Sn3As4 (P-43m) | PET-OMat-S (machine-learned potential) | polycrystalline shear modulus in the Voigt-Reuss-Hill approximation: 20.34 GPa | Hill-averaged Young's modulus: 50.13 GPa | elastic stiffness coefficient c11: 60.17 GPa | elastic stiffness coefficient c12: 16.77 GPa | elastic stiffness coefficient c44: 19.48 GPa | Poisson's ratio (Voigt–Reuss–Hill average): 0.233
TiMoAl6 intermetallic (#123), under uniaxial strain of +2% in the [001] direction | DFT-PBE | total DOS at the Fermi energy: 0.361 states/eV per atom | strain-induced change in total energy: 4.238 meV atom⁻¹ | σ (uniaxial, tension positive): 4.439 GPa
TiW2MoS8 (titanium tungsten molybdenum sulfide) (#25) | GFN1-xTB (tight binding) (remark: without LO-TO splitting) | highest Γ-point phonon frequency: 430 1/cm
rutile-type F2Mn | DFT-PBEsol | formation energy: -2.25 eV atom⁻¹; vs experiment: formation enthalpy -855.1 kJ/mol (powder, 298.15 K, solid-state emf)
Co2PtPd intermetallic (#65) | DFT-PBE | unit-cell edge length a: 5.365 angstrom | lattice parameter b: 7.448 angstrom | lattice parameter c: 2.680 angstrom | theoretical density: 13.01 g/cm^3 | average nearest-neighbor distance: 2.657 angstrom | distance from platinum to the closest atom in its first coordination shell: 2.657 angstrom
Ta2VC3 (tantalum vanadium carbide) (#71), -1.2% biaxial strain parallel to (001) | MACE-MPA-0 (machine-learned potential) | strain-induced change in total energy: 6.008 meV atom⁻¹ | mean in-plane stress σ∥ (positive = tensile): -7.703 GPa
KSb2 (Fd-3m) | DFT (r2SCAN) (remark: doubtful) | density of states within about 0.2 eV of the Fermi energy: 0.835 states/eV per atom
NaTlZn2F6 (sodium thallium zinc fluoride) (#25), 5 GPa | DFT-PBEsol | unit-cell edge length a: 3.983 angstrom | lattice parameter b: 7.958 angstrom | lattice parameter c: 3.992 angstrom | theoretical density: 6.195 g/cm^3 | average nearest-neighbor distance: 2.117 angstrom
CoPdNi2Si8 (cobalt palladium nickel silicide) (#8), -1.6% biaxial strain parallel to (001) | DFT-PBEsol | density of states within about 0.4 eV of the Fermi energy: 0.221 states/eV per atom | strain-induced change in total energy: 4.272 meV atom⁻¹ | mean in-plane stress σ∥ (positive = tensile): -3.209 GPa
CaPbRu2O6 (calcium lead ruthenium oxide) (#121) | DFT-PBE | density of states within about 0.2 eV of the Fermi energy: 0.572 states/eV per atom | spin polarization ratio near the Fermi energy: -38.74 % | largest atomic spin magnetic moment: 1.186 μB
RbInS2 (rubidium indium sulfide) (#122), lattice parameters set to KInS2 values | HSE06@PBE | calculated electronic band gap: 3.10 eV
Ta2NbSi6 (tantalum niobium silicide) (#21), -2% biaxial strain parallel to (001) | DFT-PBE | density of states within about 0.2 eV of the Fermi energy: 0.376 states/eV per atom | strain-induced change in total energy: 16.08 meV atom⁻¹ | mean in-plane stress σ∥ (positive = tensile): -8.954 GPa
PtS2Se2Ti (#156) | PBE+D3(BJ) | density of states within about 0.2 eV of the Fermi energy: 0.350 states/eV per atom
InGaAl4As6 (indium gallium aluminum arsenide) (#21), +1.2% biaxial strain parallel to (001) | PET-MAD-S 1.6+D3(BJ) (machine-learned potential) | strain-induced change in total energy: 1.997 meV atom⁻¹ | mean in-plane stress σ∥ (positive = tensile): 1.134 GPa
Co5Ge2Si3 (C2/m), -0.75% biaxial strain in the (001) plane | MACE-MPA-0 (machine-learned potential) | strain-induced change in total energy: 0.842 meV atom⁻¹ | mean in-plane stress σ∥ (positive = tensile): -1.668 GPa
CoSi (P63/mmc) | GFN1-xTB (tight binding) | cell volume per atom: 12.9 A^3/atom
Al2AsSb (#160), +1.5% biaxial strain parallel to (0001) | DFT (LDA) | mean in-plane stress σ∥ (positive = tensile): 1.919 GPa
L10 NiZn, under uniaxial strain of -0.5% in the [110] direction | DFT-PBE | average transverse strain: 0.199 %
VWN2 (Pmm2), +2.4% biaxial strain in the (001) plane | DFT-PBEsol | density of states within about 0.2 eV of the Fermi energy: 0.490 states/eV per atom | strain-induced change in total energy: 27.41 meV atom⁻¹ | mean in-plane stress σ∥ (positive = tensile): 19.25 GPa
SiGe (Cm), +3% uniaxial strain along [100] | DFT-PBEsol | unit-cell edge length a: 11.26 angstrom | lattice parameter b: 3.900 angstrom | lattice parameter c: 12.85 angstrom | theoretical density: 3.556 g/cm^3 | average nearest-neighbor distance: 2.406 angstrom | distance from germanium to the closest atom in its first coordination shell: 2.400 angstrom
Ca2ZrSnO6 (calcium zirconium tin oxide) (#123) | DFT-PBE | unit-cell edge length a: 4.104 angstrom | lattice parameter c: 8.140 angstrom | theoretical density: 4.676 g/cm^3 | average nearest-neighbor distance: 2.201 angstrom | distance from tin to the closest atom in its first coordination shell: 2.011 angstrom | maximum first-shell Sn–neighbour separation r_max: 2.052 angstrom
HfZrO4 (hafnium zirconium oxide) (#14) | DFT-PBE | calculated minimum direct band gap: 3.704 eV
TiTaW2 intermetallic (#164), under uniaxial strain of +2% in the [11-20] direction | DFT-PBEsol | average transverse strain: -0.674 %
CdMnS2 (cadmium manganese sulfide) (#122) | DFT-PBE | largest atomic spin magnetic moment: 3.933 μB
Ba3Co2Ge4O14 (#5) | PBE+U | unit-cell edge length a: 15.16 angstrom | lattice parameter b: 8.387 angstrom | lattice parameter c: 5.331 angstrom | conventional unit cell angle β: 92.20 degrees
CsRbI8 (Pc), +1% biaxial strain in the (001) plane | DFT-PBE | unit-cell edge length a: 10.83 angstrom | lattice parameter b: 9.226 angstrom | lattice parameter c: 11.39 angstrom | theoretical density: 3.892 g/cm^3 | average nearest-neighbor distance: 3.104 angstrom | distance from iodine to the closest atom in its first coordination shell: 2.834 angstrom
tetragonal perovskite O3PbTi | DFT-PBE (remark: without LO-TO splitting) | highest Γ-point phonon frequency: 749 1/cm; vs experiment: highest zone-centre phonon 626.8 cm⁻¹ (tetragonal perovskite, ceramic, 300 K, unpolarised Raman)
CN2Zr3 (#12), C2/m atomic arrangement with 44% mixed pairs | DFT-PBEsol | density of states within about 0.4 eV of the Fermi energy: 0.280 states/eV per atom
GePd5PtSi2 (#38) | DFT-PBE (remark: doubtful) | lattice parameter b: 11.22 angstrom
YScGaN3 (yttrium scandium gallium nitride) (#44) | DFT-PBE | calculated electronic band gap: 0.93 eV
Zn2HfSnO6 (R3), +0.8% biaxial strain in the (10-10) plane | MACE-MPA-0 (machine-learned potential) | strain-induced change in total energy: 1.155 meV atom⁻¹ | mean in-plane stress σ∥ (positive = tensile): 1.976 GPa
Ga2AlSb3 (gallium aluminum antimonide) (#156) | r2SCAN+D3(BJ) | cell volume per atom: 28.6 A^3/atom